Computed values

Calculations on rhombohedral BaSrI4 (No. 166) with DFT-HSE06 yield a ΔEf of -2.02 eV per atom.
With DFT-HSE06, we obtain for tetragonal MgBeGe2As4 (No. 82) a calculated direct band gap of 1.539 eV.
Calculations on Ag2RaSiS4 (I-42m) with DFT-HSE06 yield a calculated band gap Eg of 2.06 eV.
Calculations on tetragonal Cs2SrMnI2Br4 (No. 139) with LDA+U+SOC yield a calculated band gap Eg of 2.95 eV.
With SevenNet-l3i5 (machine-learned potential), we obtain for orthorhombic ZrTiPbO2 (No. 63) (remark: doubtful: it relaxed to a cell whose proportions differ from the given one's by over 8%) a V/N of 16.3 Å^3/atom.
Calculations on hexagonal Mn3N (No. 182) with r2SCAN+rVV10 (remark: not the ground state) yield a V/N of 11.4 Å^3/atom.
Calculations on monoclinic SrPbBr4 (No. 12) with r2SCAN+rVV10 yield a lattice parameter a of 14.60 Å, a b of 4.474 Å, a c of 7.766 Å, a D_calc of 4.744 g/cc, an average distance from each atom to its closest neighbor of 3.039 Å and an avg. distance from Sr to its 6 NNs of 3.046 Å.
With r2SCAN+rVV10, we obtain for monoclinic FeC2N2S2 (No. 12) (under uniaxial strain of +0.75% in the [100] direction) (remark: not the ground state) a max. atomic spin moment ms of 3.397 Bohr magnetons, a strain-induced change in total energy of 0.354 meV atom⁻¹ and a σ (uniaxial, tension positive) of 0.937 GPa. When unstrained FeC2N2S2 (C2/m) is measured, the ordered moment is 4.95 μB (for Fe, 10 K, neutron powder diffraction).
Calculations on hexagonal Sr2Ag8ZnHg (No. 187) with DFT-r2SCAN yield a V/N of 21.7 Å^3/atom.
With DFT-PBEsol, we obtain for tetragonal Ca8AgPd3 (No. 89) a density of states within about 0.4 eV of the Fermi energy of 0.673 states/eV per atom, a Voigt–Reuss–Hill shear modulus of 14.54 GPa, a Young's modulus (Voigt–Reuss–Hill average) of 38.67 GPa, an elastic constant C11 of 65.84 GPa, an elastic constant C12 of 28.65 GPa and an elastic constant C13 of 28.68 GPa.
Calculations on GaAlAsSb (Pmm2) with DFT-r2SCAN yield a lattice parameter a of 4.183 Å, a b of 4.185 Å, a c of 5.920 Å, a D_calc of 4.702 g/cc and an average distance from each atom to its closest neighbor of 2.529 Å.
With r2SCAN+D3(BJ), we obtain for tetragonal Ca6MgCd3Ga2 (No. 107) a density of states within about 0.4 eV of the Fermi energy of 0.562 states/eV per atom.
Calculations on PbAs2Te4 (R-3m) with optB88-vdW (remark: doubtful: the gap is so narrow that the bands may be inverted) yield a hole eff. mass (directional harmonic avg.) of 0.165 mₑ.
With DFT-r2SCAN, we obtain for tetragonal K2Li2SeTe (No. 99) a V/N of 27.2 Å^3/atom.
With DFT-PBEsol, we obtain for orthorhombic Sr2Cu2Ga (No. 71) a lowest zone-centre optic mode frequency (negative when imaginary) of 88.69 cm⁻¹.
With HSE06+D3(BJ), we obtain for rhombohedral Bi3SbSe2Te4 (No. 160) (under uniaxial strain of +1.5% in the [1-100] direction) a calculated direct band gap of 0.595 eV, a strain-induced change in total energy of 1.235 meV atom⁻¹ and a σ (uniaxial, tension positive) of 0.888 GPa.